First-principles data

r2SCAN predicts that trigonal Pd₆S (space group P3̄1c) has a density of 10.36 g/cm³, an energy above competing phases of 5 meV/atom, a cohesive energy of 4.08 eV/atom and a states at Fermi level of 0.58 per eV per atom.

r2SCAN gives tetragonal Al₅Ti₃ (space group P4/mmm) a formation energy of -0.32 eV per atom.

r2SCAN gives the hexagonal Rh₅Y(213̄0) surface (space group P6/mmm) a work function of 4.08 eV.

r2SCAN predicts that monoclinic Na₃GeTe₃ (space group P2₁/c) has an electronic permittivity by r2SCAN of 5.97.

r2SCAN gives trigonal palladium(II) hexafluoropalladate(IV) (space group P321) a volume of 14.2 Å³ per atom. Measurements on it find a volume of 13.03 Å³/atom (diffraction).

r²SCAN+rVV10 gives tetragonal rubidium perrhenate (space group I4₁/a) a shear modulus of 12 GPa and a Young's modulus of 30 GPa.

HSE06 predicts that orthorhombic CoY₂BaO₅ (space group Pnma) has a volume of 13.7 Å³ per atom. In the lab, it shows a volume of 13.78 Å³/atom (diffraction).

r²SCAN+rVV10 predicts that the (001) surface of Tl2Hg3Te4 (space group C2/c) has a semilocal electron affinity of 3.74 eV and a semilocal ionisation energy of 4.70 eV.

PBEsol predicts that γ-titanium monoaluminide has a bulk modulus of 121 GPa. As measured, TiAl (γ, P4/mmm) has a bulk modulus of 110 GPa (298 K).

r2SCAN gives monoclinic PdCa₃Ge₃ (space group C2/m) a density of 4.67 g/cm³, an energy above competing phases of -8 meV/atom, a cohesive energy of 3.94 eV/atom and a states at Fermi level of 0.29 per eV per atom.

r2SCAN gives the monoclinic Al₈In₇Zn₈YO₃₂(021) surface (space group C2/m) an ionization energy of 6.38 eV.

r2SCAN gives the monoclinic Rh₇La₃As₄(100) surface (space group C2/m) a work function of 3.55 eV.

r2SCAN gives Ga11Si36C36SbN12 (space group Cm) an electronic permittivity by r2SCAN of 6.61.

r²SCAN+rVV10 predicts that rhombohedral Ag₂TeBr₆ (space group R3̄) has a density of 5.23 g/cm³, an energy above competing phases of 3 meV/atom and a cohesive energy of 2.38 eV/atom.

r2SCAN predicts that monoclinic barium metasilicate (space group P2₁/c) has a bulk modulus of 74 GPa.

r2SCAN gives the monoclinic Co₂Lu₂P₂N(111) surface (space group C2/m) a surface energy of 1.13 J/m².